Simulation summary

Ni3S8 in R-3, (10-10) surface by r2SCAN+rVV10 -> surface energy 0.8 J/m2
Hg3BeS4 in I-42m by the study of doping limits (r2SCAN, against HSE06's band edges) -> n-type doping limit below the conduction-band bottom -0.31 eV, p-type doping limit above the valence-band top 0.17 eV, lower doping limit -0.31 eV
LaSc₇In₈Se₁₆ in C2/m by HSEsol -> formation energy -1.4 eV/atom
rhombohedral GeTe by r2SCANh -> formation energy 0.0 eV/atom; vs observed: formation enthalpy = -49.5 kJ/mol (powder, 298 K)
Cs₂Ga₂Sb₂O₇ in P-3m1 by r2SCAN -> density 4.74 g/cm³, energy above competing phases -38 meV/atom, cohesive energy 4.31 eV/atom
Fe₈Ga in I4/mmm, (110) surface plane by RPBE -> adsorption energy of O by RPBE -0.67 eV, adsorption energy of C by RPBE 1.09 eV, adsorption energy of C less that of O by RPBE 1.765 eV
Zr₆PtSb₂ in P-62m, (10-10) surface plane by r2SCAN -> work function 3.9 eV
Ag₂SnSeS₂ in Imm2 by r2SCAN+rVV10 -> volume 25 Å³/atom